DFT results

compound, symmetry, system, theory, remark, result, experimental value
w-GaN with mutually compensating cation and nitrogen vacancies (2.08% and 2.08% of the respective sublattices), -, fully relaxed Ga47N47 supercell, DFT (PBEsol), -, lattice parameter a 3.190 Å; lattice constant c 5.198 Å, -
fcc Ca, -, -, RPBE, -, lattice parameter a 5.6213 Å, "a = 5.56 Å (fcc, X-ray diffraction)"
Hf3Si2, P4/mbm, -, DFT (r2SCAN), -, lattice parameter a 7.001 Å; lattice parameter c 3.659 Å, "a = 7, c = 3.671 Å (U3Si2 type)"
wurtzite GaN with Sc on 8.33% of the cation sites, -, "stress-free, one quasi-random Ga44Sc4N48 cell", DFT-LDA, -, lattice parameter a 3.180 Å; lattice constant c 5.151 Å, -
wurtzite GaN co-doped with Mg (8.33% of cation sites) and Zr (8.33% of cation sites), -, "unstressed, disorder represented by a single Ga40Mg4Zr4N48 quasirandom cell", DFT (r2SCAN), not checked against measurements, lattice parameter a 3.239 Å; lattice constant c 5.204 Å, -
"Ca+Hf co-substituted rocksalt AlN (cation-site fractions: 8.33% Ca, 8.33% Hf)", -, "unstressed, disorder represented by a single Al40Ca4Hf4N48 quasirandom cell", DFT (r2SCAN), not checked against measurements, lattice parameter a 4.180 Å, -
layered hexagonal (held flat) AlN with Er on 33.3% of the cation sites, -, "stress-free, one quasi-random Al32Er16N48 cell", DFT (PBEsol), not checked against measurements, lattice parameter a 3.517 Å; lattice constant c 4.495 Å, -
D0a MoNi3, -, cell edges ordered a < c < b, DFT (r2SCAN), -, lattice parameter a 4.197 Å; b-axis lattice constant 4.976 Å; lattice parameter c 4.420 Å, "a = 4.228, b = 5.064, c = 4.448 Å (diffraction, on the paper's own axes)"